Within RPBE, PbPt$_{6}$Sb (#123) (under uniaxial strain of -0.75% in the [110] direction) (remark: doubtful) is found to have a DOS near E$_{F}$ (about ±0.2 eV) of 0.551 states/eV per atom.
PbBi (P4/mmm) (-3% biaxial strain in the (110) plane, other dimensions held) was studied in SCAN, where its DOS near E$_{F}$ (about ±0.2 eV) equals 0.489 states/eV per atom and its Fermi velocity averaged over the Fermi surface equals 11.64 10⁵ m/s.
Within PW91, a sheet of carbon (+0.5% in-plane uniaxial strain perpendicular to the shortest lattice vector) is found to have a work function φ of 4.50 eV.
CoFe (Imma) (started as Imma) was studied in GGA-PBE, where its net spin moment equals 2.20 Bohr magnetons per atom. In the lab, CoFe (Pm-3m) shows a saturation moment per atom of 2.42 μB (ordered alloy).
Within rev-vdW-DF2, tetragonal bismuth oxybromide (under uniaxial strain of +1.5% in the [100] direction) (remark: doubtful) is found to have a reciprocal of the direction-averaged inverse hole effective mass of 1.179 m_e.
bismuth tantalate (#88) was studied in GGA-PBEsol, where its cell volume per atom equals 13.2 Å³/atom. Experiment gives BiTaO4 (Pnna) a volume of 13.72 Å³/atom (diffraction).
HfNb$_{3}$O$_{8}$ (#71) was studied in r2SCAN+rVV10, where its cell volume per atom equals 12.0 Å³/atom.
Within HSE06@PBE, liberite (lithium beryllium silicate) (under uniaxial strain of +1.5% in the [010] direction) is found to have a theoretical band gap E$_{g}$ of 7.84 eV.
Within B3LYP, 3C-silicon carbide (#216) (+1% biaxial strain parallel to (001)) is found to have a theoretical minimum direct band gap of 6.363 eV. Experiment gives unstrained SiC (cubic, F-43m) a smallest direct gap of 6.0 eV (300 K).
Within GGA-PBE, Co$_{6}$TaTi (#123) is found to have a formation enthalpy of -0.19 eV/atom.
Within GGA-PBEsol, TaPb$_{2}$ScSe$_{6}$ (#225) is found to have a lowest optical phonon frequency at Γ (imaginary shown as negative) of -124.9 cm⁻¹.
manganese telluride (#194) was studied in PW91 (remark: doubtful), where its DOS near E$_{F}$ (about ±0.2 eV) equals 0.458 states/eV per atom.
Within GGA-PBEsol, Ti$_{5}$CN$_{4}$ (#12) (shear strain of +1.5% between the [001] and [010] directions) is found to have a DOS near E$_{F}$ (about ±0.2 eV) of 0.349 states/eV per atom, a strain energy of 1.487 meV/atom and a shear stress of 3.383 GPa.
gold monoselenide (#186) was studied in PBE+D4, where its cell volume per atom equals 25.0 Å³/atom. Experiment gives AuSe (C2/m) a volume of 23.02 Å³/atom (diffraction).
W$_{3}$NbO$_{8}$ (#21) was studied in r²SCAN, where its DOS near E$_{F}$ (about ±0.4 eV) equals 0.254 states/eV per atom.
cubic cesium lead bromide was studied in GW (G0W0 from PBE), where its theoretical band gap E$_{g}$ equals 2.63 eV.